Calculated properties

crystal & symmetry & case & theory & remark & electron band mass [m_e] & lab value \\
\hline
MgAg2Mn2O6 (magnesium silver manganese oxide) & R-3 & - & PBEsol & - & 1.81 & - \\
Ga2GeIn2O8 & C2/m & under biaxial strain of -1% in the (001) plane & PBEsol & - & 0.24 & - \\
AgGaSTe & Ima2 & at 4.5 GPa & TASK & - & 0.28 & - \\
Al4As3Sb & R3m & -1% uniaxial strain along [0001] & PBEsol & - & 0.32 & - \\
C10H6F6N2O2 & P-1 & - & LDA & doubtful & 2.26 & - \\
Cs2MgCdAg2S4 & C222 & - & MGGAC & - & 0.59 & - \\
C26H12Se8 & P-1 & - & mBEEF & - & 3.35 & - \\
monoclinic benzene (C6H6) & P21/c & - & rVV10 & - & 1.37 & - \\
C5H4N2O2 & P21/m & - & HSE06+D3(BJ) & doubtful & 2.72 & - \\
Sr3MgFe2O9 (strontium magnesium iron oxide) & P-3m1 & -4.5% (0001) biaxial strain, out-of-plane dimension fixed & PBEsol & doubtful & 2.03 & - \\
calcium carbonate (CaCO3) & Pmmn & constrained to the SrCO3 lattice & PBEsol & doubtful & 1.97 & - \\
Ruddlesden-Popper strontium orthotitanate & - & - & vdW-DF-cx & doubtful: the differences between the cells may be largely numerical noise or rounding & 0.60 & - \\
C12H8N2O4 & P-1 & at 4 GPa & r2SCAN+D4 & doubtful & 0.87 & - \\
zinc-blende CdSe & F-43m & +2.25% uniaxial strain along [111] & r2SCAN & - & 0.09 & CdSe (F-43m): electron mass 0.119 m_e (film, doped, 10.5 nm, 4.2 K, cyclotron resonance) \\
H2NTl & P21/m & +1.5% (001) biaxial strain, out-of-plane dimension fixed & rev-vdW-DF2 & doubtful: a control may not isolate what it is meant to, or may not be quite as described & 0.36 & - \\
SrO & Pm-3m & at 15 GPa & r2SCAN & - & 0.47 & SrO (Fm-3m) at ambient pressure: electron mass 0.77 m_e (polaron, Hall mobility) \\
Rb2LiInH6 (rubidium lithium indium hydride) & Fm-3m & - & r2SCAN & - & 0.41 & - \\
C12H4Cl4S4 & P21/c & at 3 GPa & rVV10 & doubtful & 8.77 & - \\
GeO4Si & P-421m & +1.6% (001) biaxial strain, out-of-plane dimension fixed & AM05 & - & 0.34 & - \\
AsP3S8Se8Tl4 & C2 & - & HSE06 & doubtful & 0.29 & - \\
C8H10N14O4 & P-1 & under biaxial strain of +2% in the (001) plane & r2SCAN+D3(BJ) & doubtful & 4.19 & - \\
CdHgZn4Te6 & P3m1 & - & HLE16 & - & 0.13 & - \\
carbon ditelluride (CTe2) & Pbcn & under biaxial strain of +1.2% in the (001) plane & rVV10 & doubtful & 0.64 & - \\
Ba2BO3Br & P321 & - & vdW-DF3-opt2 & - & 0.50 & - \\
C6Cl4Ru2Te6 & C2/m & at 2 GPa & rVV10 & doubtful & 0.68 & - \\
CsNaZn3O4 (cesium sodium zinc oxide) & Cm & - & PBEsol & - & 0.25 & - \\
GeS3Sr2 & C2/c & - & GLLB-SC & - & 0.74 & - \\
Al2Mg2Se3Te2 & P-3m1 & - & rev-vdW-DF2 & - & 0.31 & - \\
Na2S2SbScSe2 & P2/m & - & LDA & - & 0.77 & - \\
SSe3Zn4 & Amm2 & - & AM05 & - & 0.12 & - \\
C6H2F4O2 & P21/c & under biaxial strain of +3% in the (010) plane & GLLB-SC & - & 0.76 & - \\
C6H8N8O8 & C2/m & at 1.5 GPa & r2SCAN+D3(BJ) & - & 1.44 & - \\